1. YTlSSe in P-6m2, #187, -2.4% [0001] uniaxial strain: WC volume 26.0 Å³/atom
2. ordered Ba0.5Sr0.5MoO4 in Pm, #6: r2SCAN+SOC volume 16.4 Å³/atom
3. PtNiCu2 in I-4m2, #119: DFT (PBEsol) volume 12.1 Å³/atom
4. La2AlCd in Cmmm, #65: r2SCAN meta-GGA volume 29.0 Å³/atom
5. Sr2SnO2SeS in Cm, #8, +1% (100) biaxial strain: PET-OMAD-S (machine-learned potential) volume 20.6 Å³/atom
6. InGa2P3 in P3m1, -0.8% biaxial strain in the (0001) plane: PET-MAD-S 1.6+D3(BJ) (machine-learned potential) volume 21.4 Å³/atom
7. cubic perovskite CsHgF3, -3.6% (111) biaxial strain: PET-OMat-S (machine-learned potential) volume 19.8 Å³/atom; vs experimental value: unstrained CsHgF3 (Pm-3m): volume 19.09 Å³/atom (diffraction)
8. PbSnSSe in R3m, #160, +1.6% [1-100] uniaxial strain: r2SCAN+rVV10 volume 26.8 Å³/atom
9. Ba2IrO4 in I4/mmm, #139, -0.5% (110) biaxial strain: HSE06 hybrid DFT volume 15.0 Å³/atom
10. La3AuAl3Si2 in P-62m: LAK volume 23.2 Å³/atom
11. NbWGeC3 in P3m1, #156: r2SCAN meta-GGA volume 13.0 Å³/atom
12. AgYZn4 in P6/mmm: HSE06 hybrid DFT volume 18.1 Å³/atom